Computed values

## AlB2-type NbB2, uniaxial strain ∥ [0001]: +2%
DFT-PBEsol results
average lateral strain: -0.499 %

## titanium chromium carbide TiCrC (P3m1)
MACE-MPA-0 (machine-learned potential) results
G_VRH: 85.01 GPa
Young's modulus E in the Hill approximation: 222.4 GPa
C11: 324.7 GPa
C12: 95.16 GPa
C13: 146.2 GPa
C33: 320.1 GPa

## GeSi2C3 (P3m1)
r2SCAN+rVV10 results
ΔEf: 0.5 eV/atom

## intermetallic MnFeNi (Cm), uniaxial strain ∥ [010]: +0.75%
MEAM (force field) results
cell volume per atom: 12 Å³/atom

## SbB3N4 (Pmm2), lattice fixed to that of AlB3N4
rev-vdW-DF2 results
electronic DOS in a window of about ±0.2 eV centered on the Fermi energy: 0.350 states/eV per atom

## cesium bismuth niobium oxide CsBiNb2O7 (P4/mmm)
MACE-MPA-0 (machine-learned potential) results
cell volume per atom: 16 Å³/atom

## TiP2S6 (Fdd2)
revPBE results
calculated minimum vertical band gap: 1.453 eV

## lead zirconium oxide PbZrO3 (Amm2), uniaxial strain ∥ [010]: +2%
PET-OMat-S (machine-learned potential) results
cell volume per atom: 15 Å³/atom
experiment: unstrained PbZrO3 (Amm2): volume = 14.36 Å³/atom (diffraction)

## tantalum tungsten carbide Ta3WC4 (P2/m)
DFT (LDA) results
mass per unit volume: 15.27 g/cm3
average nearest-neighbor distance ⟨dNN⟩: 2.187 Å

## ordered ZrSe1.5Te0.5 (P3m1)
optB88-vdW results
remark: doubtful: it includes the strain energy of another functional's geometry
ΔEf: -1.1 eV/atom

## PdSe (P63/mmc)
LAK results
cell volume per atom: 20 Å³/atom
experiment: PdSe (P42/mbc): volume = 19.50 Å³/atom (153 K, diffraction)

## Ti5NiBSi2 (Amm2)
rSCAN results
electronic DOS in a window of about ±0.2 eV centered on the Fermi energy: 0.850 states/eV per atom

## Au2BrF (I41md)
r2SCAN+D3(BJ)-ATM results
remark: without LO-TO splitting
highest phonon wavenumber at q = 0 (without LO–TO splitting): 399 cm-1

## Zn5S2Se2Te (I-4m2), +3% strain along [001], no Poisson relaxation
PBEsol0 results
calculated minimum vertical band gap: 2.542 eV

## lead zirconium tin oxide Pb2ZrSnO6 (Amm2), under biaxial strain of -3% in the (100) plane
DFT-PBEsol results
remark: doubtful
harmonic mean of the directional hole effective masses: 1.597 m₀

## AgCuAl2 (P-6m2), -0.5% biaxial strain in the (0001) plane
EAM (force field) results
remark: doubtful: it relaxed to a cell whose proportions differ from the given one's by over 8%
lowest Γ-point phonon frequency excluding acoustic modes (imaginary reported as negative): 54.84 cm-1

## Hf3ZrO8 (P-43m)
revPBE results
lowest Γ-point phonon frequency excluding acoustic modes (imaginary reported as negative): -136.9 cm-1

## strontium tin hafnium oxide SrSnHf2O6 (Pmm2)
PBE0@PBE results
calculated band-gap energy: 4.6 eV

## TiSn2SiO8 (P3m1), at 1 GPa
DFT-PBEsol results
electron effective mass: 0.75 m₀

## sodium tantalum niobium oxide Na2TaNbO6 (P4mm)
DFT-PBE results
mass per unit volume: 5.448 g/cm3
average nearest-neighbor distance ⟨dNN⟩: 2.068 Å
length of lattice vector a: 3.959 Å
c lattice constant: 8.087 Å
average distance from the Na site to its 12 nearest neighbors: 2.830 Å

## ordered Sc0.75Al0.25N (I4/mmm)
DFT-PBEsol results
length of lattice vector a: 4.411 Å
c lattice constant: 8.704 Å
mass per unit volume: 4.273 g/cm3
average nearest-neighbor distance ⟨dNN⟩: 2.147 Å

## lanthanum iodide LaI2, two-dimensional structure, under an in-plane biaxial strain of +0.8%
DFT-PBEsol results
vacuum work function: 3.9 eV

## ordered Sn0.5Ge0.5 (P63/mmc)
PET-OMAD-S (machine-learned potential) results
G_VRH: 15.92 GPa
Young's modulus E in the Hill approximation: 43.87 GPa
relative energy vs. the P3m1 polymorph: 77.86 meV atom⁻¹
ν_VRH: 0.378
polycrystalline P-wave velocity: 3.467 km/s
transverse elastic wave velocity in the polycrystal: 1.538 km/s

## intermetallic CoAgCu2 (Pmm2), +1.6% strain along [001], no Poisson relaxation
PET-OMat-S (machine-learned potential) results
elastic strain energy: 1.619 meV atom⁻¹
longitudinal stress in uniaxial tension (+) or compression (−): 2.419 GPa

## A15 V3Ga
DFT-PBE results
cell volume per atom: 14 Å³/atom

## intermetallic Sc2AlBi3 (P-6m2)
SevenNet-l3i5 (machine-learned potential) results
C11: 56.18 GPa
C12: 37.14 GPa
C13: 43.22 GPa
C33: 59.04 GPa
C44: -7.09 GPa

## barium manganese bismuth oxide Ba2Mn2Bi2O (P63/mmc)
DFT-PBE results
remark: not the ground state
magnetic moment: 1.4 Bohr magnetons per atom

## cadmium chloride CdCl2 (R-3m)
rVV10 results
G_VRH: 11.02 GPa
Young's modulus E in the Hill approximation: 28.83 GPa
C11: 56.26 GPa
C12: 23.05 GPa
C13: 14.19 GPa

## ScInS2Se (P2/m)
optB88-vdW results
calculated band-gap energy: 0.0 eV

## indium silver oxide In3Ag5O4 (Cm)
DFT-PBE results
remark: doubtful: it relaxed to a cell whose proportions differ from the given one's by over 8%
cell volume per atom: 20 Å³/atom

## copper aluminum oxide CuAlO2 (R-3m)
PET-OMAD-S (machine-learned potential) results
cell volume per atom: 9 Å³/atom
experiment: volume = 10.04 Å³/atom (diffraction)

## MoSi4C5 (P3m1)
DFT-r2SCAN results
calculated band-gap energy: 0.0 eV